Computed values

r²SCAN+rVV10 run on MoWS3Se in C2/m, freestanding sheet, N = 2 layers finished: CBM depth below vacuum = 4.41 eV
r²SCAN run on BaCa4Zn in P4/mmm, neutral B interstitial, 24-atom cell, from the pure elements finished: formation energy E_f = 0.87 eV
r²SCAN+D3(BJ)-ATM run on Ge3Si6C in Imm2 finished: N(E) within ~0.4 eV of EF = 0.051 states/eV per atom
PBEsol+DMFT run on SnNb2 in I4/mmm finished: max. long-lived d moment (PM state) = 0.078 μB, maximum equal-time d-shell moment = 1.745 μB, quasiparticle mass enhancement 1/Z = 1.114
HSE06 run on high-temperature hexagonal barium monoaluminate, zinc atom occupying an aluminum lattice site (Zn_Al), 1-in-12 replacement finished: calculated largest energy gap near the Fermi level = 4.886 eV, calculated energy separation between the highest filled and lowest empty states = 0.000 eV, cell spin magnetic moment = 1 μB, maximum spin magnetic moment on a single atom = 0.187 μB; vs measured: BaAl2O4 (P63): optical gap = 6.5 eV (roughly, at 10 K, by ultraviolet excitation spectroscopy, on a powder)
GGA-PBEsol run on molybdenum mononitride in Pm-3m, oxygen atom occupying a nitrogen lattice site (O_N), 1-in-12 replacement finished: substitutional energy = -2.45 eV
r²SCAN run on IrCo6 in P-6m2 finished: N(E) within ~0.4 eV of EF = 0.882 states/eV per atom, spin polarization P close to the Fermi level = -51.85 %, maximum spin magnetic moment on a single atom = 1.900 μB
HSE06 run on HfRb4Te4 (110) surface in I-42m, t_film = 20.9 Å finished: mean nearest-neighbour (NN) spacing = 3.150 angstrom, film thickness t from the outermost nuclear positions = 20.42 angstrom, minimum interatomic distance = 2.675 angstrom
vdW-DF-C09 run on Y6CaSe8 in Fm-3m (remark: doubtful) finished: N(E) within ~0.4 eV of EF = 0.413 states/eV per atom
WC run on AuLa2 in Pnma finished: N(E) within ~0.4 eV of EF = 1.043 states/eV per atom
WC run on Ru6MnV5 (010) surface in Cmmm, t_film = 18.9 Å (remark: not the ground state) finished: net magnetization = 0.36 μB/atom
r²SCAN+D3(BJ)-ATM+SOC run on SnZrHf2S8 in C2/m, freestanding sheet, N = 3 layers finished: conduction-band effective mass = 0.39 mₑ
BEEF-vdW run on ZnTe in Pmmn, (010) surface, 6.6 Å film finished: ionisation energy = 5.51 eV; vs measured: ZnTe (F-43m): ionisation energy = 5.79 eV
HSE06 run on PtCuSr3O6 in C2/c, indium atom occupying a platinum lattice site (In_Pt), 1-in-4 replacement (remark: not the ground state; doubtful) finished: calculated largest energy gap near the Fermi level = 1.786 eV
PET-MAD-S 1.6 (machine-learned potential) run on YAu2Ga2 in P4/nmm finished: elastic tensor component C44 = 37.01 GPa, Poisson's ratio νH in the Hill approximation = 0.370, longitudinal sound velocity vl (polycrystalline) = 3.714 km s⁻¹, polycrystalline transverse sound velocity = 1.688 km s⁻¹, Debye temperature from elastic wave velocities = 210.5 K
rev-vdW-DF2 run on Ac2SiBr2 in P-3m1, freestanding sheet, N = 3 layers finished: ionisation energy = 4.79 eV
HSE06 run on GeSi3C3Sn in P1 finished: N(E) within ~0.4 eV of EF = 0.097 states/eV per atom
HSE06 run on TiMoSn in I4/mmm finished: N(E) within ~0.4 eV of EF = 0.578 states/eV per atom
r²SCAN run on Sn3GaCuO8 in Cm, neutral oxygen vacancy (V_O) (site 2 of 6), 26-atom host supercell finished: mean outward NN displacement Δr around the defect = 0.041 angstrom, largest displacement magnitude among host-lattice atoms = 0.416 angstrom
HSE06+D3(BJ) run on SiS2 in P21/c finished: calculated largest energy gap near the Fermi level = 4.114 eV, calculated energy separation between the highest filled and lowest empty states = 4.114 eV
LDA run on Rh2NiAl3 in P4/mmm, (110) surface, 8.4 Å film (remark: doubtful: it includes the strain energy of another functional's geometry) finished: surface energy = 2.17 J m⁻²
GGA-PBEsol run on AuNb4SiC2 (11-20) surface in P-6m2, t_film = 6.3 Å finished: N(E) within ~0.2 eV of EF = 0.565 states/eV per atom
SevenNet-l3i5 (machine-learned potential) run on AlFe2B2 in Cmmm, nickel atom occupying an iron lattice site (Ni_Fe), 1-in-10 replacement finished: substitutional energy = 0.53 eV
HSE06 run on Ti3NSe (110) surface in Cmcm, t_film = 9.2 Å finished: N(E) within ~0.2 eV of EF = 0.399 states/eV per atom
r²SCAN-L run on AlPd6La2 in R-3m (remark: doubtful: it includes the strain energy of another functional's geometry) finished: enthalpy of formation = -0.86 eV atom⁻¹
HSE06 run on Ni5Cr (10-10) surface in P-62m, t_film = 3.7 Å finished: net magnetization = 1.35 μB/atom
vdW-DF3-opt1 run on MgScRhPd in F-43m, (110) surface, 4.5 Å film (remark: doubtful: it includes the strain energy of another functional's geometry) finished: surface energy = 1.51 J m⁻²
HSE06 run on Hg2CdSSe2 (100) surface in Cmc2_1, t_film = 19.2 Å finished: ionisation energy = 6.07 eV
GGA-PBEsol run on In2Zn2Sc2YLa in P-4m2 finished: enthalpy of formation = -0.35 eV atom⁻¹
r²SCAN run on RhAgCs2F6 (110) surface in Fm-3m, t_film = 12.4 Å finished: calculated energy band gap = 1.39 eV
r²SCAN run on BiCoRbCl6 in P312 (remark: doubtful) finished: hole effective mass (harmonic mean over directions) = 3.877 mₑ
LAK run on Cu3Y3CdMg2 in Amm2 (remark: doubtful: it includes the strain energy of another functional's geometry) finished: enthalpy of formation = -0.23 eV atom⁻¹